DFT results

According to SevenNet-l3i5+D3(BJ) (machine-learned potential), C2N2Se3 (space group Pnma) has a bulk modulus B0 of 13 GPa. According to RPA@r²SCAN, TiPSe (space group Immm) (remark: doubtful: it includes the strain energy of another functional's geometry) has a formation energy per atom of -1.0 eV atom⁻¹. According to r²SCAN+rVV10, intermetallic Y2ScZn6Al6 (space group Fmmm) (+2.4% uniaxial strain along [001], other dimensions held) has a DOS within ~0.4 eV of EF of 0.271 states/eV per atom, a strain energy per atom of 5.202 meV/atom and a uniaxial stress (+ tensile, − compressive) of 3.670 GPa. Experimentally, In0.75Ga0.25P (P63mc) has a band gap of 1.6 eV (nanostructure, 10 K, photoluminescence assigned to band-to-band emission). At the BEEF-vdW level, ordered In0.75Ga0.25P (space group R-3m) (at 6 GPa) shows a computed bandgap energy of 0.0 eV. As measured, unstrained KNbO3 (Amm2) has a refractive index of 2.3. At the HSE06 level, KNbO3 (space group Pm-3m) (+1% uniaxial strain along [001]) shows an optical absorption threshold at 10 per micron of 3.700 eV, a reflectance (589 nm) of 15.16 %, a refractive index at 589 nm of 2.275, an extinction coefficient at 589 nm of 0.000 and a refractive index at 193 nm of 2.140. According to EAM (force field), intermetallic Pt2FePd (space group Imm2) has a lowest ω_opt(Γ) (< 0 if imaginary) of -53.30 cm-1. At the r2SCAN level, intermetallic CaIn2 (space group P63/mmc) (+3% biaxial strain in the (11-20) plane) shows a strain along the (11-20) plane normal of -1.639 %. At the HISS level, intermetallic TiNbBi (space group P4/nmm) shows a computed bandgap energy of 0.0 eV. According to HSE06+D3, C8H4N2S2 (space group P21/c) has a computed bandgap energy of 3.9 eV. At the HSE06 level, Hf3RhFe2Al3 (space group P-62m) shows a volume of 16 Å3/atom. At the PBEsol level, bismuth oxytelluride (space group I4/mmm) shows a volume of 20 Å3/atom. According to r2SCAN, In3AlN3P (space group P3m1) has a DOS within ~0.2 eV of EF of 0.075 states/eV per atom. In experiments on unstrained TaMoN (Z phase, filled θ-CuTi type, P4/nmm), a = 3.081, c = 7.8 Å. At the r2SCAN level, TaMoN (space group P4/nmm) (+2% uniaxial strain along [001]) shows an a of 3.068 angstrom, a c lattice constant of 7.986 angstrom, a D_calc of 12.86 g/cc, a mean distance to the closest neighbouring atom of 2.207 angstrom, a shortest N–neighbor distance in the first coordination shell of 2.197 angstrom and a maximum distance from N to its first-shell neighbors of 2.318 angstrom. At the vdW-DF3-opt2 level, intermetallic Ir2AgRu4 (space group Imm2) (at 6 GPa) shows a computed bandgap energy of 0.0 eV. According to r2SCAN, intermetallic GdNiPb2 (space group P4/nmm) has a computed bandgap energy of 0.0 eV. According to r²SCAN+rVV10, PbSrAsBr (space group R3m) has an optical absorption threshold at 10 per micron of 2.296 eV, a reflectance (589 nm) of 29.79 %, a refractive index at 589 nm of 3.382, an extinction coefficient at 589 nm of 0.259, a refractive index at 193 nm of 0.905 and an extinction coefficient at 193 nm of 1.770.